Computed values

## monoclinic ZrPt3Se8 (P2/m), pressurized to 4 GPa
GFN1-xTB (tight binding) results
density of states within about 0.4 eV of the Fermi level: 0.506 states/eV per atom

## B2 TiCu (Pm-3m), initial symmetry P4/mmm
EAM (force field) results
energy relative to the P-6m2 structure: -66.83 meV/atom

## monoclinic ZrO2
PBE results
volume: 12.0 Å³/atom
observed: volume = 11.74 Å³/atom (diffraction)

## cubic BaTiO3 (Pm-3m), +2.4% biaxial strain in the (110) plane, other dimensions held
PBE results
theoretical band gap: 1.64 eV
observed: unstrained BaTiO3 (Pm-3m): band gap = 3.41 eV (thermal gap from high-temperature equilibrium conductivity (above 600 C), conductivity minimum vs PO2)

## body-centered tetragonal In, pressurized to 2 GPa
PBE results
theoretical band gap: 0.00 eV
observed: In (I4/mmm) at ambient pressure: band gap = 0 eV (a metal, no gap)

## stishovite (SiO2) (P4_2/mnm)
WC results
volume: 7.9 Å³/atom
observed: volume = 7.79 Å³/atom (diffraction)

## monoclinic SnHfSiO6 (P2), under uniaxial strain of -1.5% in the [010] direction
LDA results
electron effective mass: 0.76 m_e

## Nb2W2Mo3 (R3m)
PBEsol results
volume: 16.4 Å³/atom